Simulation summary

TaMnNiRh [I-4m2]
functional: LDA
density of states within about 0.4 eV of the Fermi energy: 0.909 states/eV per atom
largest atomic spin magnetic moment: 1.974 μ_B

Ni₇Ca₃SiGe [R3m, rhombohedral]
functional: LDA
density of states within about 0.4 eV of the Fermi energy: 0.595 states/eV per atom

Cr6SnSi [P-3]
functional: SCAN+rVV10
density of states within about 0.4 eV of the Fermi energy: 0.789 states/eV per atom

Ga₄InHgSe₈ [P-42m, tetragonal], (001) in-plane biaxial strain of +0.5%
functional: r²SCAN
density of states within about 0.4 eV of the Fermi energy: 0.266 states/eV per atom
ΔE vs. the undeformed cell: 0.150 meV/atom
average in-plane stress (σxx + σyy)/2 (tensile > 0): 0.243 GPa

AuNiBa₆ [P-31c, trigonal]
functional: r²SCAN
density of states within about 0.4 eV of the Fermi energy: 0.910 states/eV per atom

Fe₂NbBa₃S₉ [P-3m1, trigonal], 1 GPa
functional: r²SCAN
density of states within about 0.4 eV of the Fermi energy: 0.425 states/eV per atom
spin polarization near the Fermi level: -25.95 %
largest atomic spin magnetic moment: 3.461 μ_B

SnCu₄GeTe₆ [Cm, monoclinic], uniaxial [010] strain of +1%
functional: r²SCAN
density of states within about 0.4 eV of the Fermi energy: 0.190 states/eV per atom
ΔE vs. the undeformed cell: 0.581 meV/atom
uniaxial stress (+ tensile, − compressive): 0.717 GPa

Au₂VNb₃ [Pm, monoclinic]
functional: PBEsol
density of states within about 0.4 eV of the Fermi energy: 0.703 states/eV per atom

Cu5Ag5Sn2 [Pmmm], on the lattice of Ag5Pd5Sn2
functional: r²SCAN
density of states within about 0.4 eV of the Fermi energy: 0.292 states/eV per atom

GaRhSc [Pnma, orthorhombic], same cell size and shape as ScRhSi
functional: r2SCAN+SOC
density of states within about 0.4 eV of the Fermi energy: 0.592 states/eV per atom

AgCr4MnSe8 [F-43m], -0.8% biaxial strain in the (001) plane
functional: PBEsol
density of states within about 0.4 eV of the Fermi energy: 0.270 states/eV per atom
spin polarization near the Fermi level: 87.53 %
largest atomic spin magnetic moment: 3.979 μ_B
ΔE vs. the undeformed cell: 0.742 meV/atom
average in-plane stress (σxx + σyy)/2 (tensile > 0): -0.673 GPa

Al₃OsHf₂ [P6₃/mmc, hexagonal]
functional: r2SCAN+SOC
density of states within about 0.4 eV of the Fermi energy: 0.562 states/eV per atom

In₄CuCo₂Ti₄ [P2/m, monoclinic]
functional: PBEsol
density of states within about 0.4 eV of the Fermi energy: 0.729 states/eV per atom

AlZn₂Au₈ [C2/m, monoclinic]
functional: PBEsol
density of states within about 0.4 eV of the Fermi energy: 0.269 states/eV per atom
shear modulus (VRH average): 26.27 GPa
Hill Young's modulus EH: 74.37 GPa
polycrystalline Poisson's ratio ν (Hill average): 0.416
longitudinal sound velocity vl (polycrystalline): 3.360 km/s
transverse elastic wave velocity in the polycrystal: 1.277 km/s

Sc₃La₃P₂As₃Sb [Cm, monoclinic]
functional: HSE06
density of states within about 0.4 eV of the Fermi energy: 0.088 states/eV per atom

AlGa₂N₂P [P6₃mc, hexagonal], uniaxial [1-100] strain of -1.5%
functional: HSE06
density of states within about 0.4 eV of the Fermi energy: 0.030 states/eV per atom

pyrochlore V₂Lu₂O₇ [Fd-3m, cubic], 8 GPa
functional: vdW-DF2
density of states within about 0.4 eV of the Fermi energy: 0.396 states/eV per atom
spin polarization near the Fermi level: 92.79 %
largest atomic spin magnetic moment: 0.958 μ_B
observed: V2Lu2O7 (Fd-3m) at ambient pressure: ordered moment = 0.97 μB (powder, for V, 5 K, SQUID saturation moment per V)

Au₃PtKC₆N₆ [P312, trigonal]
functional: r²SCAN
remark: doubtful: a missing or small moment may come from starting with too little spin, or none
density of states within about 0.4 eV of the Fermi energy: 0.330 states/eV per atom

Hf10Ga6N [P-31m]
functional: PBEsol
density of states within about 0.4 eV of the Fermi energy: 0.677 states/eV per atom

Pd₂Ni₂Fe₇Cr₃ [P4mm, tetragonal]
functional: PBEsol
remark: doubtful
density of states within about 0.4 eV of the Fermi energy: 1.167 states/eV per atom
spin polarization near the Fermi level: -14.47 %
largest atomic spin magnetic moment: 2.728 μ_B

FeLaMg₂Ba [P4/mmm, tetragonal], P4/mmm-type ordering
functional: LAK
density of states within about 0.4 eV of the Fermi energy: 0.790 states/eV per atom

Sn₂CdCu₃O₆ [P4mm, tetragonal]
functional: vdW-DF-cx
remark: doubtful: a missing or small moment may come from starting with too little spin, or none
density of states within about 0.4 eV of the Fermi energy: 0.266 states/eV per atom

GaCd₃In₄Zr₈ [I4/mmm, tetragonal]
functional: SCAN
density of states within about 0.4 eV of the Fermi energy: 0.683 states/eV per atom

LuBaP₂O₈ [P-3m1, trigonal], 8 GPa
functional: HSE06
density of states within about 0.4 eV of the Fermi energy: 0.581 states/eV per atom